Q: What does DFT-PBEsol give for CrNRu₂Zn (P4/mmm) (remark: doubtful)?
A: The aggregate shear-wave velocity VS is 3.763 km s⁻¹ and the θD from elastic constants is 544.7 K.

Q: What does DD-r²SCANH give for Rb2CaBr2I2 (I4/mmm)?
A: The computed minimum direct band gap is 6.417 eV.

Task: estimate the SevenNet-0 (machine-learned potential) result for Zn2GeSiP4 (I-4).
Answer: C44 29.00 GPa, Poisson's ratio (Hill) 0.354, longitudinal wave velocity of the polycrystalline aggregate 5.224 km s⁻¹, aggregate shear-wave velocity VS 2.484 km s⁻¹ and θD from elastic constants 306.8 K

Task: estimate the BEEF-vdW result for a 2D slab of MoS₂Se₂Ta (uniaxial Δa/a0 = +4%, with a the shortest lattice vector).
Answer: computed band-gap energy 0.00 eV

Task: estimate the PET-OMat-S (machine-learned potential) result for La4Ir3Cu (Pmm2).
Answer: cell volume per atom 24.5 Å³ per atom

Task: estimate the DFT-r2SCAN result for Co₂RuTa (I4/mmm) ((001) plane strained biaxially by +0.8%).
Answer: strain along the (001) plane normal -0.721 %

Task: estimate the HSE06+BSE result for Li₅O₅P (C2/m).
Answer: EB of the lowest-lying direct exciton 1.123 eV, lowest bright exciton energy 4.582 eV and refractive index at 589 nm including excitonic effects 1.793

Task: estimate the DFT-r2SCAN result for AuCaSb (P6₃mc).
Answer: cell volume per atom 25.3 Å³ per atom
In the lab, AuCaSb (P63/mmc) shows a volume of 23.85 Å³/atom (diffraction).